{"compound": "SnSi5C6(10-10) surface", "space_group": "P31m", "system": "9.5 Å film", "method": "SevenNet-l3i5 (machine-learned potential)", "γ_surf [J/m^2]": 2.41}
{"compound": "chalcopyrite CuInSe2", "space_group": "I-42d", "system": "Hg substituting for In, 1 in 8", "method": "r²SCAN", "energy of substitution [eV]": 1.25}
{"compound": "vacancy-ordered double perovskite Rb2SnCl6(111) surface", "system": "5.8 Å film", "method": "r²SCAN", "EA [eV]": 3.78}
{"compound": "GaAlPSb(11-20) surface", "space_group": "P3m1", "system": "8.3 Å film", "method": "GGA-PBE", "EA [eV]": 3.88}
{"compound": "CsLiCrO4(110) surface", "space_group": "F-43m", "system": "14.5 Å film", "method": "r²SCAN", "remark": "doubtful", "EA [eV]": 4.12}
{"compound": "NaFeAs(100) surface", "space_group": "P4/nmm", "system": "7.9 Å film", "method": "r²SCAN", "remark": "doubtful", "work function [eV]": 3.16, "experiment": "NaFeAs (P4/nmm): work function 2.45 eV (on the (001) face, by laser photoemission, on a cleaved crystal)"}
{"compound": "ordered Hf0.5Zr0.5S2", "space_group": "P2_1/m", "system": "2D sheet, 1 layer", "method": "PET-OMat-S+D3(BJ) (machine-learned potential)", "energy of cleavage [J/m^2]": 0.41}
{"compound": "ordered MoSe0.5Te1.5", "space_group": "P3m1", "system": "neutral Mo monovacancy (V(Mo)) (site 1 of 4), 36-atom cell", "method": "rVV10", "remark": "doubtful", "net μ_spin per cell [μB]": 0.496, "largest single-site spin moment (m_max) [μB]": 0.039}